formula & symmetry & system & expt. & functional & result \\
\hline
SbTaO4 & Cmc21 & - & - & PBEsol & conduction-band effective mass 0.78 m_0 \\
alpha-cobalt & P6$_{3}$/mmc, no. 194 & ↑↓↑↓ spin order & Co (P63/mmc): ordered moment 1.71 μB (powder, for Co) & LDA & DOS within ~0.4 eV of E$_{F}$ 2.477 states/eV per atom; highest spin moment of any atom 0.000 μB; ΔE with respect to the parallel-spin start 107.9 meV per Co atom \\
Pt8Zr & I4/mmm & - & - & r2SCAN & cell volume per atom 16 A^3/atom \\
IrCoSi & P4/nmm, no. 129 & - & - & MACE-MPA-0 (machine-learned potential) & lowest zone-centre optic mode frequency (negative when imaginary) 89.46 cm⁻¹ \\